Simulation summary

Crystal; Symmetry; System; Functional; Remark; Result; experiment
orthorhombic CrSBr; Pmmn, No. 59; 6 GPa; HSEsol; -; net moment 1.00 μB/atom; CrSBr (orthorhombic layered van der Waals, Pmmn) at ambient pressure: saturation moment per atom 0.9167 μB (single crystal, in a saturating field, magnetization)
monoclinic Ga3Sb2N; Cc, No. 9; -; DFT (PBE); doubtful; density of states within about 0.4 eV of the Fermi level 0.065 states/eV per atom; -